Computed values

LDA run on HgPbSSe [Pmm2] (remark: without LO-TO splitting) finished: maximum zone-center phonon frequency (no LO-TO splitting) = 227 cm⁻¹
PBEsol run on alpha-MoSi2 (remark: without LO-TO splitting) finished: maximum zone-center phonon frequency (no LO-TO splitting) = 434 cm⁻¹; vs experiment: highest zone-centre phonon = 440 cm⁻¹ (Raman scattering)
PBE run on wurtzite CdO, (11-20) in-plane biaxial strain of +3% (remark: without LO-TO splitting) finished: maximum zone-center phonon frequency (no LO-TO splitting) = 427 cm⁻¹; vs experiment: unstrained CdO (rocksalt, Fm-3m): highest zone-centre phonon = 262 cm⁻¹ (infrared measurements)
MACE-MPA-0+D3(BJ) (machine-learned potential) run on LiAuRe2O8 [I-4] (remark: without LO-TO splitting) finished: maximum zone-center phonon frequency (no LO-TO splitting) = 935 cm⁻¹